Computed values

When Ga₅AlP₂As₄ (#146) is calculated with DFT-PBEsol (remark: doubtful), the static dielectric constant ε_0 is 13.4.
When GaAlNAs (#160) (at the lattice parameters of GaAlNP) is calculated with DFT-HSE06, the N(E) within ~0.2 eV of E_F is 0.076 states/eV per atom.
When BaMgPF (#129) is calculated with DFT-r2SCAN, the G_Hill is 31.56 GPa, the polycrystalline Young's modulus (Hill) is 78.83 GPa, the second-order elastic constant C11 is 113.3 GPa, the second-order elastic constant C12 is 17.86 GPa and the second-order elastic constant C13 is 35.43 GPa.
We ran DFT-r2SCAN on 2H-ScCuO₂ (#194) ([0001], [11-20] shear strain component = +2.25%) and found that its mean distance to the closest neighbouring atom is 1.902 angstrom, its shortest Sc–neighbor distance in the first coordination shell is 2.122 angstrom and its largest Sc–ligand distance in the first coordination shell is 2.124 angstrom.
We ran DFT-PBEsol on BaPdZn₂ (#166) (+3.6% (0001) biaxial strain, out-of-plane dimension fixed) and found that its lowest zone-center optical phonon frequency (negative if imaginary) is 45.02 1/cm.
We ran DFT-PBEsol on NbTiCN (#10) and found that its average of the 6 shortest interatomic distances from the Nb site is 2.197 angstrom.
When Na₃LiSr₂O₄ (#8) (under biaxial strain of -1% in the (100) plane) is calculated with DFT-r2SCAN, the a-axis lattice constant is 14.11 angstrom, the lattice parameter b is 3.617 angstrom, the cell parameter along the c axis is 6.283 angstrom, the ρ_calc is 3.639 g/cm^3, the mean distance to the closest neighbouring atom is 2.240 angstrom and the shortest O–neighbor distance in the first coordination shell is 1.955 angstrom.
When L12 TaRh3 (Pm-3m) is calculated with r2SCAN+SOC, the E_form is -0.65 eV atom⁻¹.
When As2Se3 (P21/c) at ambient pressure is measured, the volume is 25.93 Å³/atom (diffraction). When As2Se3 (P-3m1) (at 1 GPa) is calculated with r2SCAN+rVV10, the cell volume per atom is 22.8 Å^3/atom.
We ran HSEsol on Y₆Al₂C (#225) (at the lattice parameters of Y₆Al₂O) (remark: doubtful: the average over energy may be far from the value at the Fermi level itself, and can even change the other way) and found that its N(E) within ~0.2 eV of E_F is 0.537 states/eV per atom.
Experiment gives Mn2CoGa (F-43m) a net moment of 0.512 μB/atom (at 2 K, by magnetometry, on a single crystal). We ran PBEsol+SOC on Mn2CoGa (F-43m) (+2.4% biaxial strain in the (001) plane) and found that its net magnetization is 1.81 Bohr magnetons per atom.
We ran r2SCAN+D3(BJ) on LiScBr₄ (#10) and found that its cell volume per atom is 26.8 Å^3/atom.
We ran PET-OMAD-S (machine-learned potential) on SrCa2Ga4 (Immm) (+3.6% biaxial strain in the (001) plane) (remark: without LO-TO splitting) and found that its highest phonon wavenumber at q = 0 (without LO–TO splitting) is 195 1/cm.
When ZnGa₄P₄S (#160) is calculated with GW (G0W0@r2SCAN), the calculated band-gap energy is 2.34 eV.
We ran DFT-HSE06 on rhombohedral Ca3SiO5 (R3m) (-2.4% biaxial strain in the (10-10) plane) and found that its calculated direct gap E_g,dir is 4.781 eV.
We ran vdW-DF-C09 on NaICl₆ (#148) and found that its G_Hill is 11.35 GPa, its polycrystalline Young's modulus (Hill) is 29.77 GPa, its second-order elastic constant C11 is 44.16 GPa, its second-order elastic constant C12 is 19.08 GPa and its second-order elastic constant C13 is 18.12 GPa.